crystal & space group & system & functional & remark & calculated electronic band gap [eV] & lab value \\
\hline
ScAl5N6 & P-4m2 & +0.8% biaxial strain in the (110) plane & HSE06 & - & 3.8 & - \\
NaAlSe2 & R-3m & - & HSE06 & - & 2.4 & - \\
Ba4AsBr5 & Immm & - & optB86b-vdW & - & 1.5 & - \\
Bi2PS & R-3m & fixed Bi2AsS cell & HSE06 & - & 0.0 & - \\
Sc3CoIn2 & P4/mmm & biaxial ε∥ = -1.2%, (110) plane & LDA & - & 0.0 & - \\
ordered CsZnAs0.25P0.75 & Imm2 & - & GW (G0W0 from r²SCAN) & - & 1.2 & - \\
MnPd7 & Fm-3m & fixed MnFe7 cell & PBEsol & - & 0.0 & - \\
Ba4SbICl4 & Cm & +1.5% uniaxial strain along [010], other dimensions held & HSE06 & - & 2.3 & - \\
KSrBiI6 & P312 & - & HSE06 & - & 3.7 & - \\
Mg2In3GaO8 & R-3m & -1.2% biaxial strain in the (11-20) plane & HSEsol+SOC & - & 3.6 & - \\
Hf4ZnInN2 & P-6m2 & - & r²SCAN+rVV10+SOC & - & 0.0 & - \\
Sc3TiRh2 & P4mm & - & optB88-vdW & - & 0.0 & - \\
Li2O & Fm-3m & uniaxial strain ε = -0.5% along [001] & DD-RSH-CAM & doubtful: differences from other cells or methods may come from unequal k-meshes, smearings or other settings & 8.9 & unstrained Li2O (Fm-3m): band gap 8.0 eV \\
Al2BiSe & R-3m & - & HSE06 & - & 0.0 & - \\
Zr4FePd & P4/mmm & - & PBEsol+DMFT & - & 0.0 & - \\
Cd7S2Te5 & R3m & - & PBE0+SOC & - & 1.3 & - \\
Si3Se4 & C2/m & - & HSE06 & - & 0.0 & - \\
TiSi5C6 & P3m1 & - & r²SCAN+SOC & - & 1.2 & - \\
beta-Ga2Se3 & - & - & HSE06 & - & 2.0 & band gap 1.96 eV (β, 300 K, indirect, electroabsorption) \\
FePd2Rh & I-4m2 & under an applied pressure of 4 GPa & PBEsol & - & 0.0 & - \\
ordered Al1.5Ga2.5CO4 & P1 & - & PBEsol & - & 3.1 & - \\
PtAu & R-3m & - & PBEsol & - & 0.0 & Au0.5Pt0.5 (alloy): band gap 0 eV (metallic, no gap) \\
YScGeO5 & C2/c & - & rVV10 & - & 3.5 & - \\
In3Al2P2Sb3 & R3m & +3% biaxial strain in the (0001) plane & LDA & - & 0.0 & - \\
IrCuAl4 & P4/mcc & - & HSE06 & - & 0.0 & - \\
AgZr2Al & P4/mmm & - & HSE06 & - & 0.0 & - \\
MgIn2Se4 & P-42m & - & r2SCAN & - & 1.6 & - \\
SrPbSSe & P4/mmm & - & HSE06 & - & 1.4 & - \\
SrSnSeTe & Pmm2 & - & HSE06 & - & 0.7 & - \\
Co3PtN & Pm-3m & biaxial ε∥ = +2%, (001) plane & HSE12 & - & 0.0 & - \\
NaLi3H4 & Pm-3m & - & GW (G0W0 from PBE) & - & 5.4 & - \\
WC-type MoP & - & biaxial ε∥ = +2%, (11-20) plane & HISS & - & 0.0 & unstrained MoP (P-6m2): band gap 0 eV (a metal, no gap) \\